Computed values

Within vdW-DF, BiGa2CoLa [P4/mmm] is found to have a V/N of 25 Å³ per atom.
Within r2SCAN, GaAuS2 [I-42d] is found to have a V/N of 21 Å³ per atom.
Within PET-MAD-S 1.6 (machine-learned potential), NbScN2 [R3m] is found to have a V/N of 11 Å³ per atom.
Within PBEsol, Heusler Co2MnGe is found to have a V/N of 11 Å³ per atom.
Within WC, NaCl-type KBr is found to have a V/N of 36 Å³ per atom. In experiments on it, the volume is 35.69 Å³/atom (diffraction).
Within PET-OMat-S (machine-learned potential), Pd2Cu2Ni3Mo [Pm] (superlattice period 2 + 2) is found to have a V/N of 13 Å³ per atom.
Within PET-OMAD-S+D3(BJ) (machine-learned potential), BiInSe2 [R-3m] is found to have a V/N of 26 Å³ per atom.
Within PBEsol, ZnMnSr2O2SeS [P3m1] (superlattice period 1 + 1) is found to have a V/N of 20 Å³ per atom.
Within r2SCAN, Mo3Cr3Ge2 [R-3] (superlattice period 2 + 2) is found to have a V/N of 13 Å³ per atom.
Within PBEsol, HgGeBiSb [P-4] (superlattice period 2 + 2) is found to have a V/N of 33 Å³ per atom.
Within HSEsol, Co2C [Pnnm] is found to have a V/N of 8 Å³ per atom. When it is measured, the volume is 9.38 Å³/atom (diffraction).
Within PET-OMat-S (machine-learned potential), Cu3Pd2Ni2Mn [P4/mmm] (superlattice period 2 + 2) (remark: not the ground state) is found to have a V/N of 13 Å³ per atom.
Within r2SCAN, MnNdGe [P4/nmm] (remark: not the ground state; doubtful) is found to have a V/N of 23 Å³ per atom.
HfZrGa2Sn4 [Cmme] (2 + 2 superlattice) was studied in PBEsol, where its V/N equals 21 Å³ per atom.
GaPt2V [P63/mmc] was studied in PBEsol, where its V/N equals 15 Å³ per atom.
Within r2SCAN, SrIrO3 [Cmcm] is found to have a V/N of 12 Å³ per atom.
Lu2H2ClI3 [P3m1] was studied in LDA, where its V/N equals 22 Å³ per atom.
Within HSE06, CuPt-ordered InGaAs2 [R3m] is found to have a V/N of 26 Å³ per atom.
K2Au4AsP [Pc] (2 + 2 superlattice) was studied in PBEsol, where its V/N equals 31 Å³ per atom.
DyGdH6 [P-6m2] (superlattice period 1 + 1) was studied in OFR2, where its V/N equals 10 Å³ per atom.
Ga3Al3Pt2Co4 [Pmmm] (superlattice period 1 + 1) was studied in SevenNet-0 (machine-learned potential) (remark: doubtful: it relaxed to a cell whose proportions differ from the given one's by over 8%), where its V/N equals 13 Å³ per atom.
Within PBEsol, MnMgSe2 [P4/nmm] (superlattice period 4 + 4) (remark: not the ground state) is found to have a V/N of 19 Å³ per atom.
WBC [P2/c] (superlattice period 2 + 2) was studied in PET-OMAD-S (machine-learned potential), where its V/N equals 9 Å³ per atom.
Cu5RhMoTa [Amm2] (superlattice period 1 + 1) was studied in PBEsol, where its V/N equals 13 Å³ per atom.